Computed values

- SiC (Cm), (010) surface, 7.2 Å film: RPBE calculated VBM–CBM gap 0.00 eV [experiment: bulk SiC (4H, P63mc): band gap = 3.2 eV (298 K)]
- AgC2ZnZr (I-4m2, No. 119): GGA-PBE electronic DOS in a window of about ±0.2 eV centered on the Fermi energy 0.436 states/eV per atom
- CN3Ti4(010) (C2/m, No. 12), 6.0 Å thick film: GGA-PBEsol electronic DOS in a window of about ±0.2 eV centered on the Fermi energy 0.513 states/eV per atom
- ordered WS1.5Se0.5 (Pmn21, No. 31), neutral Vac_S center (site 2 of 3), 24-atom cell, chemical potentials of the pure elements: PBE+D3(BJ) formation energy 3.59 eV
- MnSnGe (P4/nmm), (100) surface, 10.8 Å film: LDA (remark: not the ground state) work function 4.61 eV
- LuO3Y (P3m1, No. 156), Ba_Lu center, (0001)-oriented, in-plane biaxial strain of +1%, 1 of 6 sites doped: GGA-PBE (remark: doubtful: it includes the strain energy of another functional's geometry) substitutional energy 5.68 eV
- BiScSe2Te (R3m, No. 160), atomically thin sheet, 3 monolayers: optB88-vdW (remark: doubtful) work function 5.99 eV
- Sr3AsBr3 (Pm-3m), neutral Br-on-As antisite, 28-atom cell: HSEsol (remark: doubtful) total spin moment per cell 0.248 μB, max. atomic spin moment ms 0.006 μB
- Ag4Bi3Li8Sb (P-43m, No. 215): GGA-PBEsol atomic volume 18.6 Å3/atom
- ZnGeN2 (zinc germanium dinitride) (R3m, No. 160): r2SCANh calculated VBM–CBM gap 0.00 eV [experiment: ZnGeN2 (beta-NaFeO2-type orthorhombic, Pna21): band gap = 3.4 eV (powder, UV-vis diffuse reflectance)]
- ordered YSc1.5In0.5N3 (C2/m, No. 12), neutral Vac_Sc center (site 1 of 2), 24-atom cell, chemical potentials of the pure elements: r²SCAN formation energy 9.90 eV
- Br3PSc2 (P4/mmm, No. 123): r²SCAN electronic DOS in a window of about ±0.4 eV centered on the Fermi energy 0.275 states/eV per atom
- antifluorite diiridium phosphide(111), 16.1 Å thick film: PET-OMAD-S (machine-learned potential) γ_surf 2.29 J m-2
- AsAuNa2 (Cmcm, No. 63): GGA-PBE maximum zone-centre vibrational frequency of the computational cell 222.6 cm⁻¹
- Al2CoNi(100) (P21, No. 4), 13.7 Å thick film: LDA (remark: doubtful: it includes the strain energy of another functional's geometry) γ_surf 2.11 J m-2
- BrFN2Ti2, atomically thin sheet: GGA-PBEsol (remark: doubtful) ionization energy 6.43 eV